Formula	Space group	System	Method	Remark	Result	observed
IrPt₂PdSi₄	Pm, No. 6	-1.5% uniaxial strain along [001]	MACE-MPA-0 (machine-learned potential)	-	mean atomic volume 14.9 A^3/atom	-
Hf₂S₂SeTe	P3m1, No. 156	-	PBE+D3(BJ)	-	electronic DOS in a window of about ±0.2 eV centered on the Fermi energy 0.233 states/eV per atom; direction-averaged Drude plasma frequency 2.260 eV; intraband plasma energy for polarisation parallel to the basal plane 2.733 eV; unscreened plasma frequency along c 0.618 eV; mean ρ0 × λ over crystal directions 44.16 10⁻¹⁶ Ω m²; resistivity–mean free path product in the basal plane 30.74 10⁻¹⁶ Ω m²	-
YMn₃Nb₃Ge₆	P6mm, No. 183	+1.6% biaxial strain in the (0001) plane	DFT (PBEsol)	-	strain along the (0001) plane normal -0.849 %	-
SnGeO4	Cmmm	+3% uniaxial strain along [001], other dimensions held	rigid-ion Morse (force field)	without LO-TO splitting	highest Γ-point phonon frequency 887 cm-1	-
fcc palladium	-	-	r2SCAN meta-GGA	-	electronic DOS in a window of about ±0.2 eV centered on the Fermi energy 2.079 states/eV per atom; average band velocity magnitude at EF 2.860 10⁵ m/s	-
Mo₂RuCoSi₂	Pmmm, No. 47	+2.4% biaxial strain in the (001) plane	DFT (PBE)	-	calculated band gap 0.00 eV	-
ZrMoC₂	P4/mmm, No. 123	-1.5% biaxial strain in the (001) plane	DFT (PBEsol)	-	electronic DOS in a window of about ±0.2 eV centered on the Fermi energy 0.409 states/eV per atom; average band velocity magnitude at EF 6.383 10⁵ m/s; average of the two in-plane principal stresses (tension taken as positive) -11.44 GPa	-
TaNb₂C₃	Immm, No. 71	+1% biaxial strain in the (001) plane	PET-OMAD-S (machine-learned potential)	-	mean atomic volume 11.1 A^3/atom	-
monoclinic sodium hydroxide	-	-3% uniaxial strain along [100]	PBE+D3(BJ)	-	calculated band gap 2.82 eV	-
ordered AlSe₀.₅S₀.₅	R3m, No. 160	-	MACE-MPA-0+D3(BJ) (machine-learned potential)	-	compression modulus 37 GPa	-
In6P2As3Sb	P3m1	-	DFT-LDA	-	mean atomic volume 22.0 A^3/atom	-
WVCN	I4̄m2, No. 119	-	LAK	doubtful: it includes the strain energy of another functional's geometry	E_form -0.28 eV/atom	-
tungsten mononitride	P6₃/mmc, No. 194	-	r2SCAN meta-GGA	-	electronic DOS in a window of about ±0.2 eV centered on the Fermi energy 0.288 states/eV per atom	-
BaZnPF	P4/nmm, No. 129	-	LAK	-	mean atomic volume 20.9 A^3/atom	volume = 20.42 Å³/atom (293 K, diffraction)
AgAl	P2₁3, No. 198	-	EAM (force field)	-	lowest zone-centre optic mode frequency (negative when imaginary) 38.32 cm-1	-
SnGeSb₄Te₈	-	nanosheet, +1.6% uniaxial strain in its plane, at right angles to a shortest lattice vector	HSE06 hybrid DFT	doubtful: the k-points may have missed a band edge, or a crossing of bands	calculated band gap 0.27 eV	-
MoGaAs	I4mm, No. 107	-1.6% biaxial strain in the (110) plane	DFT-LDA	-	electronic DOS in a window of about ±0.2 eV centered on the Fermi energy 0.212 states/eV per atom; average band velocity magnitude at EF 3.578 10⁵ m/s; strain-induced change in total energy 10.36 meV atom⁻¹; average of the two in-plane principal stresses (tension taken as positive) -7.527 GPa	-
Fe7PtPd6	P4/mmm	+1.5% biaxial strain in the (001) plane, other dimensions held	DFT (PBEsol)	doubtful	strain-induced change in total energy 7.653 meV atom⁻¹	-
Sc2AlP3	P-6m2	at 10 GPa	r²SCAN+rVV10	-	electronic DOS in a window of about ±0.2 eV centered on the Fermi energy 0.161 states/eV per atom	-
tin(IV) fluoride	I4/mmm, No. 139	-	r²SCAN+D3(BJ)	-	mean atomic volume 12.4 A^3/atom	volume = 13.01 Å³/atom (diffraction)
YFe3	R-3m	+0.75% uniaxial strain along [0001]	r2SCAN meta-GGA	-	cell length a 5.183 angstrom; c-axis lattice parameter 24.55 angstrom; crystal density 6.711 g/cc; average nearest-neighbour interatomic distance 2.608 angstrom; d_min(Y–first shell) 2.993 angstrom; longest Y–neighbour distance in the first coordination sphere 3.488 angstrom	unstrained YFe3 (PuNi3 type, R-3m): a = 5.133, c = 24.6 Å
Al₃BSb₂As₂	Pmm2, No. 25	-	revPBE+D3	-	calculated band gap 0.00 eV	-
CuGaAsCl	Cc	-	DFT (PBE)	-	d_min(Cl–first shell) 2.307 angstrom; longest Cl–neighbour distance in the first coordination sphere 2.626 angstrom	-
La₂SSe₂	P6̄m2, No. 187	-1.5% biaxial strain in the (10-10) plane, other dimensions held	DFT (PBE)	-	average nearest-neighbour interatomic distance 2.889 angstrom; d_min(La–first shell) 2.656 angstrom; longest La–neighbour distance in the first coordination sphere 3.133 angstrom	-